r-BN [R3m], sheet, 2 layers; HSE06@PBE; calculated bandgap energy: 5.71 eV; vs measured: BN (R3m): optical gap 6.15 eV (film, 1 layer, 4 K, deep-UV reflectance contrast)
cotunnite (lead(II) chloride) [Pnma], (100) face, film thickness 15.1 Å; LAK; calculated E_g^dir: 3.453 eV; vs measured: bulk PbCl2 (orthorhombic, Pnma): band gap 4.88 eV (298 K)
Ga2AlP2As [P3m1]; PBEsol; formation energy: -0.42 eV/atom
rock-salt titanium carbide, N substitutional on C, substitution level 1/27; PBE; N(E) within ~0.4 eV of E_F: 0.160 states/eV per atom
B1 lithium chloride, (110) face, film thickness 16.1 Å; PBEsol; calculated E_g^dir: 5.198 eV; vs measured: bulk LiCl (Fm-3m): optical gap 8.6 eV (lowest absorption peak)
Ta3CN2 [Amm2], (010) surface, 18.3 Å film; PBEsol; work function Φ: 4.48 eV
CuInSSe [Cc], (010) face, film thickness 12.1 Å; PBE; γ_surf: 0.34 J m⁻²
InAlN2 [I-42d], neutral In vacancy, 32-atom cell; r2SCAN; average outward displacement of the defect's nearest neighbors: 0.327 Å; largest atomic shift in the host crystal: 0.331 Å
beta-NaFeO2-type lithium thiogallate, neutral S vacancy defect (site 2 of 2), 32 atoms per supercell; r2SCAN; average outward displacement of the defect's nearest neighbors: 0.105 Å; largest atomic shift in the host crystal: 0.964 Å
Sr3CaPb2Ti2O12 [P-4]; MACE-MPA-0 (machine-learned potential); formation energy: -2.54 eV/atom
RbLiO [P63/mmc], Pb substitutional on Li, substitution level 1/8; SCAN (remark: doubtful: it includes the strain energy of another functional's geometry); substitution energy E_sub: 3.20 eV
Sb3GaSeS3Te2 [Cm], 2D slab, 1L; HSE06@PBE; calculated bandgap energy: 0.96 eV
ordered Zr0.25Ti0.75N [Cmmm], Mo substitutional on Zr, substitution level 1/4; PBE; N(E) within ~0.4 eV of E_F: 0.414 states/eV per atom
chalcopyrite CuInS2 [I-42d], (110) surface, 3.9 Å film; PBE; nearest-neighbor distance averaged over all atoms: 2.322 Å; geometric slab thickness excluding atomic radii: 2.513 Å; shortest nearest-neighbor distance: 2.223 Å
Al2O3, (0001) film, about 9 Å thick; HSE06@PBE; EA: 1.41 eV
PdNi2 [I4/mmm]; PBE; bulk modulus B: 181 GPa
α-zirconium [P63/mmc], (11-20) face, film thickness 6.4 Å; MACE-MPA-0 (machine-learned potential) (remark: doubtful: the cells may differ in a second way, such as a distortion that only some of them made, so their differences needn't come from the stated change); γ_surf: 1.59 J m⁻²; vs measured: Zr (α (hcp), P63/mmc): mean surface energy 1.9 J/m²
CoNiSi4 [R-3m], neutral Co vacancy defect, 24 atoms per supercell; PBE; N(E) within ~0.4 eV of E_F: 0.269 states/eV per atom
AlInGa2Sb4 [P-42m]; PBEsol; aggregate compressional wave velocity V_P: 3.967 km/s; aggregate shear-wave velocity V_S: 2.211 km/s; Debye temperature (elastic): 235.4 K
HfMoAs2 [Imm2], (010) face, film thickness 3.5 Å; PBEsol; nearest-neighbor distance averaged over all atoms: 2.539 Å; geometric slab thickness excluding atomic radii: 5.212 Å; shortest nearest-neighbor distance: 2.495 Å
ScInGa2N4 [P2/m]; PBEsol (remark: doubtful); ⟨ε_∞⟩: 9.433
Ba2ZrHfO6 [P4/mmm]; PBEsol; cell length a: 4.173 Å; c lattice constant: 8.348 Å
HfTiSi2O8 [Cmmm], neutral F interstitial, 24 atoms per supercell; LDA; total spin magnetic moment of the cell: 1 Bohr magnetons; largest single-site spin moment (m_max): 0.229 Bohr magnetons
SnHgSeTe [Pm], In substitutional on Hg (next to 1 Se and 5 Te), -1.6% biaxial strain in the (100) plane ({100} in the parent tetragonal cell), 1/8 doping; r2SCAN; N(E) within ~0.4 eV of E_F: 0.301 states/eV per atom